Calculated properties

formula; symmetry; system; observed; functional; remark; result
tetragonal ZrO2; -; -; band gap 5.8 eV (tetragonal); GW (G0W0 from LDA); -; computed electronic band gap 5.69 eV
In4Ga2P3As3; #8; -0.5% biaxial strain in the (001) plane; -; GGA-PBEsol; -; "a-axis lattice constant 17.95 Å; b 4.106 Å; unit-cell parameter c 8.251 Å; theoretical density 5.138 g/cm^3; average nearest-neighbor distance 2.488 Å; distance from indium to the closest atom in its first coordination shell 2.525 Å"
MgCoO2; #31; +2% biaxial strain in the (010) plane; -; GGA-PBEsol; -; atomic volume 11.7 Å^3/atom
Ce3Sn; #221; -; -; GGA-PBE; -; minimum optical phonon frequency ω_min at the Γ point (imaginary modes negative) 88.40 cm-1
Co2Pt5NiSi8; #8; +1% uniaxial strain along [100]; -; MACE-MPA-0 (machine-learned potential); -; atomic volume 14.0 Å^3/atom
tetragonal gamma-LiAlO2; -; +0.5% biaxial strain in the (001) plane; -; GGA-PBEsol; -; electron band mass 0.47 m_0
CaSe2; #139; +2% uniaxial strain along [001]; -; PET-MAD-S 1.6+D3(BJ) (machine-learned potential); -; minimum optical phonon frequency ω_min at the Γ point (imaginary modes negative) 28.04 cm-1
Zr5NbN6; #164; -; -; MACE-MPA-0 (machine-learned potential); -; "elastic stiffness c44 145.6 GPa; Hill-averaged Poisson ratio 0.304; vL (polycrystal) 7.531 km s⁻¹; polycrystalline shear wave velocity 3.997 km s⁻¹; Debye temperature ΘD from the average sound velocity 580.6 K"
WNbMo2; #10; -; -; GGA-PBEsol; -; atomic volume 15.9 Å^3/atom
SiGeO4; #14; -; -; GGA-PBEsol; -; hole effective mass (harmonic mean over directions) 1.310 m_0
Al5PSb4; #160; -; -; PBE+D3; -; atomic volume 27.8 Å^3/atom
alpha-Fe2O3; R-3c; -; saturation moment per atom 0.002 μB (α (hematite), in a saturating field, along perpendicular to [111], weak ferromagnetic moment of canted antiferromagnet); rSCAN; -; magnetic moment 0.00 μB per atom
rock salt CsCl; #225; +2% uniaxial strain along [110], other dimensions held; unstrained CsCl (Pm-3m): band gap 8.3 eV; HSE; -; computed Eg (direct) 6.242 eV
Cu2InAlSe4; P-3m1; -; -; r²SCANh; -; computed Eg (direct) 1.728 eV
Ge2Bi2O5; #164; -; -; PW91; -; density of states N(E) averaged over approximately EF ± 0.2 eV 0.084 states/eV per atom
Cd3Cu3P4; #111; -; -; GGA-PBE; -; atomic volume 19.8 Å^3/atom
CaPbTe2; P4/mmm; +1.6% biaxial strain in the (001) plane; -; DFT-LDA; -; electron band mass 0.12 m_0
RhCu; #187; +1% biaxial strain in the (0001) plane; -; revPBE; doubtful; magnetic moment 0.17 μB per atom
ZrVSi2; #31; +3.6% shear strain between [001] and [010]; -; DFT-LDA; -; "density of states N(E) averaged over approximately EF ± 0.2 eV 0.660 states/eV per atom; strain energy per atom 6.240 meV per atom; shear component of the stress tensor 3.780 GPa"
TiSi6C7; #160; -1.5% biaxial strain in the (0001) plane; -; MACE-MPA-0 (machine-learned potential); -; atomic volume 10.7 Å^3/atom
Fe4PbSi3; #146; -; -; GGA-PBEsol; -; atomic volume 12.6 Å^3/atom
LiCuSi2; #63; -; -; GGA-PBE; -; "theoretical density 3.411 g/cm^3; average nearest-neighbor distance 2.459 Å; a-axis lattice constant 3.624 Å; b 18.31 Å; unit-cell parameter c 3.717 Å; mean bond length between the Cu site and its 5 nearest neighbours 2.406 Å"
BaSrSn2S6; #44; -; -; MACE-MPA-0 (machine-learned potential); without LO-TO splitting; top zone-centre optical mode 294 cm-1
VNbO4; #65; -1% biaxial strain in the (100) plane; -; PET-OMat-S (machine-learned potential); -; atomic volume 11.4 Å^3/atom
alpha-Mg2SiO4; -; -; formation enthalpy -2177 kJ/mol (298 K, Kubaschewski's thermochemical tables); GGA-PBEsol; -; enthalpy of formation -2.93 eV/atom
SnSiO4; #20; +2% biaxial strain in the (001) plane, other dimensions held; -; GGA-PBEsol; -; electron band mass 0.55 m_0
Sb2Si2O7; #227; -; -; RPBE; doubtful; hole effective mass (harmonic mean over directions) 1.996 m_0
V3S4; #176; -0.8% uniaxial strain along [11-20]; -; GGA-PBE; -; "density of states N(E) averaged over approximately EF ± 0.4 eV 0.599 states/eV per atom; strain energy per atom 0.398 meV per atom; uniaxial stress σ (positive in tension) -0.964 GPa"
YCd4PO4; #123; +0.8% biaxial strain in the (001) plane; -; DFT-LDA; -; atomic volume 16.0 Å^3/atom
SnS; -; 2D slab, -0.75% biaxial strain in its plane; -; PET-OMat-S (machine-learned potential); -; "strain energy per atom 0.721 meV per atom; mean in-plane stress (σxx + σyy)/2 (negative in compression) -0.360 N/m"
GeTeO4; #65; on the lattice of SnTeO4; -; rSCAN; -; computed Eg (direct) 1.310 eV
NbZrS2Te2; -; sheet, -2.4% biaxial strain in its plane; -; r²SCAN+rVV10; -; work function 4.83 eV